intermetallic Ti3RuZn2 (space group P4/mmm) (+3% [001] uniaxial strain, lateral dimensions fixed) was studied in WC, where its density of states within about 0.2 eV of the Fermi level equals 0.507 states/eV per atom. Sc2RuPd (space group Fm-3m) was studied in DFT (LDA), where its density of states within about 0.2 eV of the Fermi level equals 0.382 states/eV per atom and its mean Fermi velocity equals 4.680 10⁵ m/s. La4Se2SnTe (space group I4/mmm) was studied in DFT-HSE06, where its density of states within about 0.2 eV of the Fermi level equals 0.326 states/eV per atom. Measurements on Cr2Te3 (P-31c) find an ordered moment of 2.78 μB (for Cr, the largest of three Cr sites, by neutron scattering, on a single crystal). Within DFT-PBEsol, chromium(III) telluride (space group R-3) is found to have a density of states within about 0.2 eV of the Fermi level of 0.342 states/eV per atom, a spin polarisation near the Fermi level of 69.95 % and a largest spin moment on one atom of 3.105 μB. intermetallic AgIn8 (space group I4/mmm) was studied in DFT-PBEsol, where its density of states within about 0.2 eV of the Fermi level equals 0.440 states/eV per atom. Mn4Fe2GeSi (space group P-4m2) was studied in DFT-PBEsol (remark: doubtful), where its density of states within about 0.2 eV of the Fermi level equals 0.397 states/eV per atom, its spin polarisation near the Fermi level equals 66.21 % and its largest spin moment on one atom equals 2.374 μB. Within PBEsol+SOC, the titanium scandium bromide TiScBr6 (space group R-3) is found to have a density of states within about 0.2 eV of the Fermi level of 0.715 states/eV per atom, a largest spin moment on one atom of 0.864 μB and a largest orbital moment on one atom, in size of 0.089 μB. Within DFT-HSE06, intermetallic Pd2CuSn (space group P4/mmm) (at a pressure of 4 GPa) is found to have a density of states within about 0.2 eV of the Fermi level of 0.285 states/eV per atom and a mean Fermi velocity of 9.371 10⁵ m/s. the lanthanum nickel zinc antimonide La2Ni3ZnSb4 (space group P-4m2) (uniaxially strained by +0.5% along [110]) was studied in AM05 (remark: doubtful: the average over energy may be far from the value at the Fermi level itself, and can even change the other way), where its density of states within about 0.2 eV of the Fermi level equals 0.403 states/eV per atom. intermetallic AuCd2SnBi (space group P3m1) was studied in AM05, where its density of states within about 0.2 eV of the Fermi level equals 0.460 states/eV per atom. Ca2Pt2In (space group C2/c) (+1.5% biaxial strain in the (100) plane, other dimensions held) was studied in DFT-r2SCAN, where its density of states within about 0.2 eV of the Fermi level equals 0.331 states/eV per atom, its energy relative to the unstrained cell equals 5.317 meV/atom and its mean in-plane stress, positive in tension equals 2.409 GPa. Cd2HgSeTe2 (space group Imm2) was studied in DFT-HSE06, where its density of states within about 0.2 eV of the Fermi level equals 0.302 states/eV per atom. CoCu2Ga2PtZr2 (space group P-4m2) was studied in HISS, where its density of states within about 0.2 eV of the Fermi level equals 0.306 states/eV per atom. intermetallic Pd8Tl (space group I4/mmm) was studied in SCAN+rVV10, where its density of states within about 0.2 eV of the Fermi level equals 1.171 states/eV per atom. intermetallic W3Ni (space group Pm-3n) was studied in DFT-r2SCAN, where its density of states within about 0.2 eV of the Fermi level equals 1.014 states/eV per atom. Ge3S4Te2 (space group C2/m) was studied in optB88-vdW, where its density of states within about 0.2 eV of the Fermi level equals 0.211 states/eV per atom. intermetallic InNi3Sn3 (space group Cm) was studied in HISS, where its density of states within about 0.2 eV of the Fermi level equals 0.332 states/eV per atom. Within DFT-PBEsol, C2HfNb3P2 (space group P3m1) (at the lattice parameters of TiNb3C2P2) is found to have a density of states within about 0.2 eV of the Fermi level of 0.233 states/eV per atom. Within rev-vdW-DF2, PtCu5Al4 (space group P3m1) (remark: doubtful) is found to have a density of states within about 0.2 eV of the Fermi level of 0.379 states/eV per atom. As measured, unstrained CrB2 (hexagonal C32 (AlB2-type), P6/mmm) has an ordered moment of 0.5 μB (single crystal, for Cr, neutron scattering). Within DFT (LDA), AlB2-type chromium diboride (space group P6/mmm) (biaxial ε∥ = -1%, (0001) plane) is found to have a density of states within about 0.2 eV of the Fermi level of 0.833 states/eV per atom, a mean Fermi velocity of 2.875 10⁵ m/s, a spin polarisation near the Fermi level of 37.39 % and a largest spin moment on one atom of 0.363 μB. Within DFT-r2SCAN, Rh2Ni3 (space group Immm) is found to have a density of states within about 0.2 eV of the Fermi level of 1.031 states/eV per atom, a spin polarisation near the Fermi level of -61.26 % and a largest spin moment on one atom of 0.881 μB. intermetallic RhCu2Al4 (space group Cmmm) (biaxial ε∥ = -2%, (001) plane) was studied in DFT-PBEsol, where its density of states within about 0.2 eV of the Fermi level equals 0.249 states/eV per atom and its mean in-plane stress, positive in tension equals -5.849 GPa. intermetallic Ag7In (space group Fmmm) (at the lattice parameters of Ag7Al) was studied in OFR2, where its density of states within about 0.2 eV of the Fermi level equals 0.273 states/eV per atom. Within vdW-DF2, intermetallic Cr3Au5 (space group Cmmm) (remark: not the ground state) is found to have a density of states within about 0.2 eV of the Fermi level of 0.834 states/eV per atom, a spin polarisation near the Fermi level of 35.10 % and a largest spin moment on one atom of 3.588 μB.